C4H8N2S2 (C2/c), at 4 gigapascals by HISS → calculated band gap 5.26 eV
Ir2V3 (P4/mmm) by BLYP → calculated band gap 0.00 eV
PtCoO2 (R-3m), +1.12% shear strain between [1-100] and [0001] by HSE → calculated band gap 0.00 eV [experimental value: unstrained PtCoO2 (delafossite 3R, R-3m): band gap 0 eV (metallic, no gap)]
Co3FeNi4 (Cm) by HSE → calculated band gap 0.00 eV
FePd3Ni4 (I4/mmm) by PBEsol+DMFT → calculated band gap 0.00 eV
N2TaY (P3m1), ordered P3m1 structure with 38% unlike-atom pairs by SCAN+rVV10 → calculated band gap 0.00 eV
Mg3HgZn2S6 (P1), Cm order with 40% unlike pairs by evGW@r²SCAN → calculated band gap 3.58 eV
HfO10V2W (P4), at 5 gigapascals by AM05 → calculated band gap 0.99 eV
Cr9W4 (R-3m), under biaxial strain of -0.8% in the (0001) plane by r²SCAN → calculated band gap 0.00 eV
BCMn4 (P4/mbm) by HSE → calculated band gap 0.00 eV
ordered PbS0.4Se0.2Te0.4 (I4mm), under biaxial strain of +0.8% in the (110) plane by r²SCAN → calculated band gap 0.81 eV
ILaO4Y2 (P4/mmm), in the unit cell of LaBi2O4I by GW (G0W0@r²SCAN) → calculated band gap 3.45 eV
H6NaPbRh (F-43m) by RS-DDH → calculated band gap 2.88 eV
CoPd2Pt (I-4m2), in the unit cell of CoPtNi2 by r²SCAN → calculated band gap 0.00 eV
Ru4Co2PdNi (Amm2), on the lattice of Fe4Co2PdNi by HSE → calculated band gap 0.00 eV
Cu3NaS2 (R-3m) by HSE (remark: doubtful) → calculated band gap 0.85 eV